Computed values

DFT-HSE06 run on PtHf2Si2(100) surface (P4/mbm), 6.3 Å thick finished: theoretical smallest valence-to-conduction band gap at the same k-point = 0.562 eV
r2SCAN+rVV10 run on BiBa2KO5 (Immm) finished: theoretical smallest valence-to-conduction band gap at the same k-point = 2.074 eV
DFT-HSE06 run on AgLa2P2O(110) surface (C2/m), 12.1 Å thick finished: theoretical smallest valence-to-conduction band gap at the same k-point = 1.175 eV
HSE06+D3(BJ) run on PtSnHfSe6 (R3), ultrathin sheet, 1-layer slab finished: theoretical smallest valence-to-conduction band gap at the same k-point = 2.047 eV, harmonic average of the effective mass of holes over crystal directions = 0.307 m_e
HSE12s run on PdCs2S2(010) surface (Immm), 18.4 Å thick finished: theoretical smallest valence-to-conduction band gap at the same k-point = 1.878 eV
DFT-r2SCAN run on InTlF3(110) surface (C2/m), 4.2 Å thick finished: theoretical smallest valence-to-conduction band gap at the same k-point = 3.679 eV
DFT (LDA) run on CuIn2AsSe2 (I-4m2), (100) surface, 4.2 Å film finished: theoretical smallest valence-to-conduction band gap at the same k-point = 0.470 eV
DFT-HSE06 run on In2CuSe3Cl(010) surface (Cm), 10.2 Å thick finished: theoretical smallest valence-to-conduction band gap at the same k-point = 1.856 eV
HSEsol run on alpha-V2O5(100) surface (Pmmn), 8.8 Å thick finished: theoretical smallest valence-to-conduction band gap at the same k-point = 3.067 eV [measured: bulk V2O5 (Pmmn): smallest direct gap = 2.3 eV (powder, diffuse reflectance)]
HISS run on Cd2Zn2S3Se (R3m), (11-20) surface, 10.0 Å film finished: theoretical smallest valence-to-conduction band gap at the same k-point = 3.103 eV
TASK run on SnS2 (R-3m), sheet, 1 layer finished: theoretical smallest valence-to-conduction band gap at the same k-point = 2.739 eV [measured: bulk SnS2 (CdI2 type (C6), P-3m1): smallest direct gap = 2.88 eV (direct transition, optical absorption)]
DFT-PBEsol run on MgCaSrAsSb(100) surface (Cmc21), 6.7 Å thick finished: theoretical smallest valence-to-conduction band gap at the same k-point = 0.271 eV
DFT-HSE06 run on PbCs2BrI3(010) surface (Immm), 9.3 Å thick finished: theoretical smallest valence-to-conduction band gap at the same k-point = 2.896 eV
rVV10 run on CdI2-type SiS2 (P-3m1), ultrathin sheet, 2-layer slab finished: theoretical smallest valence-to-conduction band gap at the same k-point = 1.893 eV
DFT-HSE06 run on Bi2Sr3(11-20) surface (P-3m1), 8.4 Å thick finished: theoretical smallest valence-to-conduction band gap at the same k-point = 0.530 eV
DFT-HSE06 run on Sr3SSe2(010) surface (Immm), 9.2 Å thick finished: theoretical smallest valence-to-conduction band gap at the same k-point = 3.294 eV
DFT-HSE06 run on Tl2SeBr6(101) surface (I4/m), 5.9 Å thick finished: theoretical smallest valence-to-conduction band gap at the same k-point = 3.063 eV
DFT-HSE06 run on CsTl4I5 (Immm) finished: theoretical smallest valence-to-conduction band gap at the same k-point = 3.262 eV
HISS+SOC run on Li2SeI6 (R-3) finished: theoretical smallest valence-to-conduction band gap at the same k-point = 2.465 eV
HISS run on ordered InP0.5As0.5(100) surface (Pmn21), 6.3 Å thick finished: theoretical smallest valence-to-conduction band gap at the same k-point = 1.323 eV
r2SCAN+D3(BJ)+SOC run on SnZrHfS6 (R3), ultrathin sheet, 1-layer slab finished: theoretical smallest valence-to-conduction band gap at the same k-point = 1.522 eV
optPBE-vdW run on Pb2O3 (R-3) finished: theoretical smallest valence-to-conduction band gap at the same k-point = 1.565 eV
HSE06+D3 run on ScSeCl (Pmmn) finished: theoretical smallest valence-to-conduction band gap at the same k-point = 2.442 eV
vdW-DF-cx run on WHfO4(100) surface (P4/nmm), 3.5 Å thick (remark: doubtful: the cells may differ in a second way, such as a distortion that only some of them made, so their differences needn't come from the stated change) finished: theoretical smallest valence-to-conduction band gap at the same k-point = 0.304 eV